First-principles data

We ran HSE06 on SnPtScLi in F-43m, cubic and found that its computed direct gap Eg,dir is 1.760 eV.
We ran HSE06 on AgYCaSrSe4 in P2/m, monoclinic (biaxially strained by +0.8% in the (001) plane) and found that its computed direct gap Eg,dir is 2.276 eV.
When BaPtZn2Si in I4mm is calculated with BLYP, the volume is 22.7 Å3/atom.
We ran r2SCAN on Cd2SiTe4 in I-42m, tetragonal and found that its computed direct gap Eg,dir is 2.028 eV.
When theta-manganese mononitride (uniaxial strain ∥ [110]: +3%) is calculated with PBEsol, the net magnetic moment μ is 0.00 Bohr magnetons per atom.
We ran MACE-MPA-0 (machine-learned potential) on Al3CuLa2 in Cm, monoclinic and found that its Hill shear modulus is 28.41 GPa, its E_VRH is 72.24 GPa, its Voigt-Reuss-Hill Poisson ratio ν_VRH is 0.272, its aggregate compressional wave velocity VP is 4.200 km s⁻¹, its transverse wave speed cT in a polycrystalline solid is 2.352 km s⁻¹ and its Debye temperature from elastic wave velocities is 275.0 K.
We ran revM11 on tetragonal platinous sulfide (+2.25% shear deformation between [001] and [100]) and found that its computed direct gap Eg,dir is 7.083 eV. As measured, unstrained PtS (P42/mmc) has a band gap of 1.4 eV (powder, diffuse reflectance).
When Au2BaBAs in I4mm, tetragonal is calculated with HSE06, the computed band-gap energy is 0.00 eV.
We ran WC on InCsS2 in I-4m2, tetragonal and found that its computed band-gap energy is 1.52 eV.
We ran vdW-DF3-opt2 on ReTa in Pm-3m, cubic and found that its heat of formation is -0.41 eV per atom.
We ran HSE06 on Li2CdGeSe2Te2 in Fmm2 (+2% biaxial strain in the (010) plane) and found that its volume is 28.5 Å3/atom.
When Ga3Y in Pm-3m, cubic is calculated with PET-OMAD-S (machine-learned potential), the heat of formation is -0.58 eV per atom.